Computed values

Task: estimate the PBEsol result for rhombohedral ordered GeS₀.₂Se₀.₆Te₀.₂ (space group R3m) (R3m order with 29% unlike pairs).
Answer: atomic volume 22.2 Å^3/atom

Task: estimate the SCAN result for hexagonal Mg₃Pb₃Pd₂Ru (space group P-62m) (remark: doubtful: it includes the strain energy of another functional's geometry).
Answer: E_form -0.26 eV per atom

Q: What does HSE06+D3(BJ) give for rhombohedral Ag₂Br₆Te (space group R-3) (R3 order with 67% unlike pairs)?
A: The calculated band gap Eg is 2.89 eV.

Task: estimate the r2SCAN result for trigonal BeGeNa₂P₂ (space group P3m1).
Answer: effective mass of electrons 0.40 mₑ

Task: estimate the rVV10 result for rhombohedral Cu₂S₃ (space group R-3m).
Answer: atomic volume 16.0 Å^3/atom

Q: What does non-SCC DFTB (tight binding) give for monoclinic O₂Si (space group P2₁/c)?
A: The atomic volume is 15.2 Å^3/atom.
In experiments on O2Si (P3121), the volume is 12.58 Å³/atom (diffraction).

Task: estimate the BEEF-vdW result for rhombohedral CdK₂P₂Rb₂ (space group R-3m).
Answer: θD from elastic constants 166.2 K

Q: What does mBEEF give for TiTaRe3 (space group Fmm2) (-2.4% biaxial strain in the (001) plane)?
A: The average DOS within approximately ±0.2 eV of the Fermi level is 0.594 states/eV per atom.

Task: estimate the LDA result for orthorhombic MgSe₄Sn₂Sr (space group Cmmm) (-1.5% biaxial strain in the (100) plane).
Answer: atomic volume 24.4 Å^3/atom

Task: estimate the PBEsol result for VPdAu (space group Pmmm) (-2% uniaxial strain along [001]).
Answer: average DOS within approximately ±0.2 eV of the Fermi level 0.752 states/eV per atom, energy difference ΔE with respect to the unstrained lattice 4.578 meV per atom and applied uniaxial stress (σ > 0 for tension) -5.106 GPa

Task: estimate the PBEsol result for L10 CoPt (space group P4/mmm).
Answer: average DOS within approximately ±0.2 eV of the Fermi level 1.098 states/eV per atom, average Fermi velocity 3.835 10⁵ m/s, near-EF spin polarization -63.03 % and highest spin moment of any atom 1.846 μ_B
When it is measured, the ordered moment is 1.7 μB (for Co, on a powder).

Q: What does mBEEF give for Mn3Au4In (space group I4/mmm) (remark: not the ground state)?
A: The magnetic moment per atom is 1.62 Bohr magnetons per atom.

Task: estimate the PBEsol result for monoclinic Al₂Mg₃P₄ (space group C2/c) (at 6 GPa).
Answer: calculated minimum direct band gap 1.208 eV

Task: estimate the SCAN result for orthorhombic Bi₃Ga₃InP (space group Pmm2).
Answer: average DOS within approximately ±0.2 eV of the Fermi level 0.123 states/eV per atom

Q: What does r2SCAN give for orthorhombic AlB₃Sb₄ (space group Amm2)?
A: The unit-cell parameter a is 3.869 Å, the cell parameter along the b axis is 7.828 Å, the cell parameter along the c axis is 11.11 Å, the ρ_calc is 5.393 g/cm3 and the mean nearest-neighbour (NN) spacing is 2.341 Å.

Q: What does PBEsol give for monoclinic Ni₅Pt₂Ru₂ (space group C2/m) (on the lattice of Fe2Pt2Ni5)?
A: The mean nearest-neighbour (NN) spacing is 2.471 Å and the ⟨d⟩ from the Ru site to its 12 NNs is 2.547 Å.